Computed values

| compound | symmetry | functional | ΔHf [eV per atom] | measured |
|---|---|---|---|---|
| orthorhombic VFeSb | Cmcm | r²SCAN | 0.13 | - |
| UNi2 | P63/mmc | PBE | -0.25 | formation enthalpy -113.7 kJ/mol, or -0.3927 eV/atom (295 K, solution calorimetry in liquid aluminium) |
| rhombohedral CsRh3Pb3 | R-3m | r²SCAN | 0.13 | - |
| tetragonal CsAg2Bi | I4_1/amd | r2SCAN+rVV10 | -0.01 | - |
| monoclinic Li3GdBr6 | C2 | r2SCAN+rVV10 | -1.87 | - |
| tetragonal RbOH·2H2O | I4mm | r2SCAN+D3 | -1.24 | RbOH(H2O)2 (phase not stated): formation enthalpy -250.8 kcal/mol (298 K) |
| hexagonal NaSnAs | P6_3mc | r²SCAN | -0.42 | - |
| LuTc2 | P63/mmc | r²SCAN | -0.28 | - |
| monoclinic La2NiScO6 | P2_1/c | r²SCAN | -3.11 | - |
| triclinic Li7Ag5S6 | P1 | r2SCAN+rVV10 | -0.91 | - |
| rhombohedral LaBiFe2O6 | R3 | r2SCAN+rVV10 | -2.19 | - |
| tetragonal FeNb2O6 (iron(II) niobate) | P4_2/mnm | r2SCAN+U | -2.69 | - |
| rhombohedral CaLa2HfO6 | R3 | HSE06 | -3.48 | - |
| rhombohedral V3ReOs4Si | R-3 | r²SCAN | -0.34 | - |
| monoclinic Cs2Ag2F9 | C2/m | r²SCAN | -1.75 | - |
| OsOCl2 | Immm | r2SCAN+rVV10 | -0.89 | - |